DFT results

NaCr₂OF₅ in Pmc2₁ | r²SCAN+U | magnetic moment: 0.0 μB/atom
Fe3O4 in Pmma | r²SCANh | volume: 11 Å³/atom [measured: Fe3O4 (Fd-3m): volume = 10.50 Å³/atom (diffraction)]
BaFe₂TiO₆ in Cm | r²SCAN+U | density: 5.49 g/cm³ | energy above competing phases: 27 meV/atom
KAg(NO3)F in P212121 | hybrid DFT (HSE06) | calculated band gap: 4.2 eV
Ni₂Pd₃(011̄5) in R3̄m | DFT (r2SCAN) | work function: 4.9 eV
Ga₂SiO₅ in P1̄ | DFT (r2SCAN) | formation energy: -2.4 eV/atom
ZnNbF₆ in Pmn2₁ | DFT (r2SCAN) | density: 4.74 g/cm³ | energy above competing phases: 41 meV/atom | cohesive energy: 4.62 eV/atom
Na₅Ni₅Al₈O₂₄ in Amm2 | DFT (r2SCAN) (remark: the magnetic order is undecided) | magnetic moment: 0.1 μB/atom
Ba₂CaY₂C₃ in P1̄ | DFT (r2SCAN) | density: 3.59 g/cm³ | energy above competing phases: 53 meV/atom | cohesive energy: 4.90 eV/atom | states at Fermi level: 0.55 per eV per atom
Ni2B in I4/mcm | DFT (r2SCAN) | density: 8.32 g/cm³ | energy above competing phases: -20 meV/atom | cohesive energy: 5.45 eV/atom | states at Fermi level: 0.57 per eV per atom [measured: density = 7.9 g/cm³ (298 K)]
K5AgS2 in I4/mcm | DFT (r2SCAN) | volume: 36 Å³/atom
orthorhombic-I ZrO2 in Pbca | DFT (r2SCAN) | volume: 11 Å³/atom [measured: ZrO2 (P21/c): volume = 11.74 Å³/atom (diffraction)]
ZrW in Fd3̄m | DFT (r2SCAN) | volume: 18 Å³/atom
ScRhP in Pnma | DFT (r2SCAN) | bulk modulus: 175 GPa
Zn₃HfPN₅ in Cm | PET-MAD, harmonic, on a structure that the potential relaxed and DFT didn't | lowest optical phonon at Γ (negative if imaginary) by a learned potential: 36 cm⁻¹ | highest phonon at Γ without the LO shift by a learned potential: 962 cm⁻¹ | lowest phonon among the waves that double the cell (negative if imaginary) by a learned potential: 20 cm⁻¹ | most imaginary phonon (negative, or 0 if there is none) by a learned potential: 0 cm⁻¹ | top of the phonon spectrum by a learned potential: 1036 cm⁻¹ | mean phonon frequency by a learned potential: 411 cm⁻¹
ZrSnS3 in Pnma | r²SCAN+rVV10 | bulk modulus: 32 GPa